r2SCAN run on W2IrCo (space group Pmmm, no. 47) finished: density = 18.39 g/cm³, nearest-neighbor distance averaged over all atoms = 2.642 Å, a-axis lattice constant = 2.721 Å, b lattice parameter = 3.814 Å, c-axis lattice parameter = 5.385 Å, average Co-site bond length (12 nearest neighbors) = 2.688 Å
HSE06 run on KAu (space group Fm-3m, no. 225) (remark: without LO-TO splitting) finished: highest optical phonon frequency at Γ = 86 cm-1
r2SCAN+SOC run on ScRhCuAu (space group Pmmm, no. 47) finished: heat of formation = -0.7 eV atom⁻¹
HSE06 run on Au2AgZn (space group Cmmm, no. 65) finished: average DOS within approximately ±0.2 eV of the Fermi level = 0.203 states/eV per atom, average band velocity magnitude at E_F = 12.61 10⁵ m/s
HSE06 run on ScIr2Ga (space group Fm-3m, no. 225) finished: calculated E_g = 0.0 eV
HSE06 run on CsCdTlF4 (space group I4mm, no. 107), with the lattice vectors of CsMgTlF4 finished: calculated minimum direct band gap = 5.293 eV
HSE06 run on SrAl2O4 (space group C2, no. 5) finished: calculated minimum direct band gap = 6.063 eV; vs experiment: SrAl2O4 (P21): band gap 6.5 eV
rev-vdW-DF2 run on IrCu2Al3 (space group P-3m1, no. 164) finished: heat of formation = -0.5 eV atom⁻¹
SG4 run on TaNb2W2Mo (space group Cmmm, no. 65) finished: average DOS within approximately ±0.2 eV of the Fermi level = 0.677 states/eV per atom, G_H = 90.02 GPa, Young's modulus (Voigt–Reuss–Hill average) = 241.1 GPa, VRH Poisson's ratio = 0.339, longitudinal wave speed c_L in a polycrystal = 5.145 km/s, aggregate shear-wave velocity V_S = 2.537 km/s
HSE06+D3(BJ) run on MgVI4 (space group R-3m, no. 166), +2.4% [11-20] uniaxial strain (remark: without LO-TO splitting) finished: highest optical phonon frequency at Γ = 289 cm-1
HISS run on MoRuCoSi3 (space group Pmm2, no. 25) finished: mean atomic volume = 14 Å³ per atom
PET-OMAD-S (machine-learned potential) run on face-centered cubic Pb finished: mean atomic volume = 30 Å³ per atom; vs experiment: volume 30.33 Å³/atom (diffraction)